DFT results

* rock-salt hafnium nitride: PBEsol bulk modulus 292 GPa; vs observed: bulk modulus = 260 GPa
* PdNiGe₂ (space group P4mm): MACE-MPA-0 (machine-learned potential) bulk modulus 107 GPa
* hexagonal diamond silicon: GFN1-xTB (tight binding) bulk modulus 83 GPa; vs observed: Si (diamond, Fd-3m): bulk modulus = 98.8 GPa
* nickel germanide (space group Pm-3m): PBE bulk modulus 136 GPa
* Pt (space group Fm-3m): AM05 bulk modulus 294 GPa; vs observed: bulk modulus = 278.3 GPa (fcc)
* TaWMo2S8 (space group P3m1): GFN1-xTB (tight binding) (remark: doubtful: it relaxed to a cell whose proportions differ from the given one's by over 8%) bulk modulus 58 GPa
* delafossite CuInO2 (space group R-3m): PET-OMat-S (machine-learned potential) bulk modulus 118 GPa
* Pb₂F₂ClBr (space group P4mm): PET-MAD-S 1.6 (machine-learned potential) bulk modulus 45 GPa
* rock-salt TiC (space group Fm-3m): optB88-vdW bulk modulus 254 GPa; vs observed: bulk modulus = 241 GPa (single crystal, 298 K)
* TiWNS (space group P-6m2): PET-OMat-S (machine-learned potential) bulk modulus 161 GPa
* Cs2AuAlI6 (space group P4/mmm): PET-OMAD-S (machine-learned potential) bulk modulus 24 GPa
* Sc₆InAlN₈ (space group P-42m): PET-OMAD-S (machine-learned potential) bulk modulus 146 GPa
* β-MoSi2 (space group P6222): LDA bulk modulus 228 GPa; vs observed: MoSi2 (I4/mmm): bulk modulus = 210 GPa
* SiGe (space group R-3m): optB88-vdW bulk modulus 71 GPa
* L12 AuCu₃: PW91 bulk modulus 155 GPa; vs observed: bulk modulus = 152 GPa
* Ba₂TiSnO₆ (space group P4/mmm): PBE bulk modulus 148 GPa
* In2AsSb (space group P-4m2): MACE-MPA-0 (machine-learned potential) bulk modulus 45 GPa
* marcasite-type ruthenium diarsenide: PET-MAD-S 1.6 (machine-learned potential) bulk modulus 145 GPa
* ZrAlC₂ (space group P4/mmm): PBE bulk modulus 193 GPa
* gold (space group Fm-3m): PBE bulk modulus 140 GPa; vs observed: bulk modulus = 173 GPa
* CaMnSSe (space group Cm): PET-OMat-S (machine-learned potential) bulk modulus 61 GPa
* CdZn2SnSe2Te2 (space group Cmm2): SevenNet-0+D3(BJ) (machine-learned potential) (remark: doubtful: it relaxed to a cell whose proportions differ from the given one's by over 8%) bulk modulus 31 GPa
* MgZnO₂ (space group P3m1): rigid-ion Morse (force field) bulk modulus 134 GPa
* ZrNbNO3 (space group P21): MACE-MPA-0 (machine-learned potential) bulk modulus 176 GPa
* Pt₃PdGeSi₃ (space group Pm): PET-OMat-S (machine-learned potential) bulk modulus 156 GPa
* Sn₂GeS₃ (space group P-3m1): AM05 bulk modulus 62 GPa
* SnSiO₄ (space group P2₁): MACE-MPA-0 (machine-learned potential) bulk modulus 32 GPa
* CsCl-type nickel monosilicide: PET-OMat-S (machine-learned potential) bulk modulus 172 GPa; vs observed: NiSi (Pnma): bulk modulus = 165 GPa (powder, 300 K, synchrotron X-ray diffraction in a diamond anvil cell)
* Fe₃Au (space group Pm-3m): PBEsol bulk modulus 203 GPa
* cubic scandium nitride: revTPSS bulk modulus 207 GPa; vs observed: bulk modulus = 221 GPa (powder, synchrotron XRD in a diamond anvil cell to 53.9 GPa)
* titanium orthosilicate (space group F-43m): LDA bulk modulus 122 GPa
* Ru₂CoSn (space group Fm-3m): rev-vdW-DF2 bulk modulus 199 GPa